Computed values

Formula, Space group, Theory, Result, experiment
BiInTe2(10-14) surface, R-3m, r2SCAN+rVV10, specific surface energy 0.4 J/m2, -
Cr3Si-type Nb3Rh, -, r²SCAN, net spin moment 0.0 μ_B/atom, -
RaPd3P2, C2/m, HSE06 with spin-orbit coupling, calculated band-gap energy 0.0 eV, -
LaZnTl, P63/mmc, r²SCAN, formation energy -0.4 eV/atom, -
Na2MgGeO4, Pc, r²SCAN, bulk modulus B_0 75 GPa, -
MnCoRhGa, F-43m, r²SCAN, net spin moment 0.0 μ_B/atom, "MnCoRhGa (alloy, Fm-3m): saturation moment per atom 0.8475 μB (5 K, SQUID magnetometry)"
Cu3AsTe4, I-42m, r2SCAN+rVV10, D_calc 6.18 g/cm^3; E_hull (compound itself excluded from the hull) 13 meV atom⁻¹; atomisation energy per atom 3.22 eV/atom; DOS(E_F) 0.28 per eV per atom, -
Ga2GeO5, Pnnm, HSE, calculated band-gap energy 4.5 eV, -